First-principles data

Crystal; Symmetry; Case; Functional; Remark; Volume [Å³/atom]; expt.
hexagonal Ta₂Ca₃O₃S₄; P6₃; -; BEEF-vdW; -; 19.3; -
orthorhombic Pd₃Fe₂; Cmcm; parallel spin configuration; LDA; -; 13.1; -
tetragonal AgLaSe; P4/nmm; -; PET-MAD-S 1.6 (machine-learned potential); -; 29.3; -
monoclinic Co₇Ti₂; C2/m; -; r2SCAN; doubtful; 12.0; -
Ba4BiO6; R-3c; +2.4% biaxial strain in the (10-10) plane; r2SCAN; -; 19.6; -
L12 SnPd₃; Pm3̄m; biaxial ε_∥ = -3%, (001) plane; PET-OMat-S (machine-learned potential); -; 16.0; unstrained SnPd3 (Pm-3m): volume 15.71 Å³/atom (diffraction)
cubic BiLiCs₂Cl₆; Fm3̄m; -; PET-OMAD-S (machine-learned potential); -; 28.8; -
Sc2Ni11AuIn2; I4/mmm; -; PBEsol; -; 12.8; -
trigonal W₇Ti₂; P3̄m1; +3.6% [11̄00] uniaxial strain; EAM (force field); -; 16.6; -
triclinic As₂TeSeBr₂; P1; -; rVV10; -; 29.0; -
orthorhombic VAg₃Se₄; Imm2; -; SevenNet-l3i5 (machine-learned potential); doubtful: it relaxed to a cell whose proportions differ from the given one's by over 8%; 27.1; -
tetragonal Co₃GeTe₄; I4̄2m; ferromagnetic; PBEsol; -; 23.6; -
orthorhombic GaZn₂Pd₄Mg; Cmmm; at 4 GPa; r2SCAN; -; 14.1; -
MoW3S7Te; P3m1; -; rev-vdW-DF2; -; 18.8; -
OsO4; C2/c; at 1.5 GPa; MACE-MPA-0+D3(BJ) (machine-learned potential); -; 15.2; OsO4 (C2) at ambient pressure: volume 16.43 Å³/atom (diffraction)
La8P4Se2S; C2/m; -; HSE06; -; 28.9; -
trigonal Mg₃S₂Te; P3̄m1; -2% [112̄0] uniaxial strain; HSE06; -; 19.9; -
trigonal Zn₃Cd₃Se₅Te; P3m1; biaxial ε_∥ = -0.8%, (0001) plane; PBEsol; -; 25.9; -
trigonal Ga₂Al₂P₃As; P3m1; -; r2SCAN; -; 21.0; -
monoclinic nickel monosilicide; P2₁/c; -; r2SCAN; -; 11.8; NiSi (Pnma): volume 12.10 Å³/atom (diffraction)
trigonal Mo₃TiS₆Te₂; P3m1; biaxial ε_∥ = -0.8%, (0001) plane; rev-vdW-DF2; -; 19.4; -
tetragonal Zn₄Pd₃CoSr₂; P4̄m2; -; PBEsol; -; 18.7; -
In2GaP3; Immm; -; PBEsol; -; 19.1; -
tetragonal ditungsten boride; I4/mcm; -; PET-OMat-S (machine-learned potential); -; 12.4; volume 12.26 Å³/atom (diffraction)